First-principles data

compound  symmetry  lab value  theory  volume [A^3/atom]
Au7Hg  #139  -  revTPSS  17.4
NaCl-type lithium iodide  -  volume = 27.00 Å³/atom (diffraction)  r2SCAN+rVV10  26.6
TlCu3O2  #164  -  r2SCAN+rVV10  15.2
Ga9Ge2SiBiAs5  #156  -  r²SCAN  23.4
BiIn16V15O64  #1  -  r²SCAN  11.3
NbMoTe3I  #12  -  r2SCAN+rVV10  27.6
Pr2CoSi  #160  -  r2SCAN+rVV10  26.4
Pd19Ga2Te30Br6  #2  -  r2SCAN+rVV10  25.8
Ir2PtIn2S2  #12  -  HSE06  18.3
Na3AuAl4Si8O24  #3  -  r²SCAN  10.2
Mg5Bi2Te2  #115  -  r2SCAN+rVV10  31.9
L21 Fe2TaAl  -  -  r²SCAN  12.6
CsSm63  #225  -  r²SCAN  34.3
NiHf31O64  Cm  -  r²SCAN  11.1
Cs2Th2Se5  #36  -  r2SCAN+rVV10  36.9
KZr2Pt3As3  #156  -  r²SCAN  21.1